First-principles data

LuCl3 (P63/mmc) was studied in r2SCAN+D4, where its minimum energy spacing between the highest and second-highest valence bands near the band edge equals 0.33 eV, its lowest hole effective mass in any crystal direction equals 1.34 mₑ, its m_h* along the heaviest direction equals 15.91 mₑ, its energy separation between the highest and second-highest valence bands at the VBM k-point equals 0.41 eV and its limited DOS effective mass of electrons equals 0.97 mₑ. Within strained cells' levels (r2SCAN, without spin-orbit coupling), Mg2PoI2 (R-3m) (temperature: 300, bands: hse06, carriers: holes, doping: 19) is found to have a valence-band deformation potential of 3.0 eV. half-Heusler SnIrTa was studied in r2SCAN with spin-orbit coupling, where its conduction-band-edge spin splitting calculated with r²SCAN equals 0.000 meV, its VBM spin splitting (r2SCAN) equals 58 meV, its r2SCAN Rashba coefficient α_R at the CBM equals 0.00 eV Å, its valence-band-edge Rashba constant calculated with r²SCAN equals 0.40 eV Å and its valence-band-edge valley splitting calculated with r²SCAN equals 0.000 meV. Within r2SCAN, Nb3YS6 (#155) is found to have a volume of 20.1 Å³ per atom. Within r2SCAN, BaTeO3 (#11) is found to have a computed min. direct gap of 3.20 eV. Experimentally, it has a smallest direct gap of 3.8 eV (powder, diffuse reflectance). SnLaLiGe (#63) was studied in r2SCAN, where its volume equals 22.8 Å³ per atom. Within HSE06, WNbCsO6 (#9) is found to have a volume of 15.7 Å³ per atom. Within HSE06, Au2S (Pbcm) is found to have a computed E_g of 2.19 eV. HfSeS (P21/m) was studied in r2SCAN, where its formation energy per atom equals -1.68 eV per atom. Within PBEsol, antifluorite Li2O is found to have a volume of 8.0 Å³ per atom. As measured, it has a volume of 8.19 Å³/atom (diffraction). Ti4N3 (Pm-3m) was studied in r2SCAN, where its net spin moment equals 0.17 μB/atom. AlZn3Pt4 (#139) was studied in r2SCAN, where its r2SCAN square-wire resistivity ρ (w = 8 nm, T = 300 K) equals 10.9 uOhm cm. Within r2SCAN, Ba2TiNbO6 (Fm-3m) is found to have a formation energy per atom of -3.28 eV per atom. NbPS (#71) was studied in r2SCAN+rVV10, where its integrated solar absorptance A_sol of an optically flat surface equals 55 %, its −ε′/ε″ (633 nm) equals 0.00 and its reflectance at 633 nm equals 42 %. Ni3Th3Sb4 (#220) was studied in r2SCAN+rVV10, where its mass per unit volume equals 10.28 g/cc, its decomposition energy (negative if stable) equals -190 meV/atom and its E_coh per atom equals 5.51 eV per atom. AlLiCs2Cl6 (#225) was studied in HSE06, where its computed E_g equals 5.39 eV.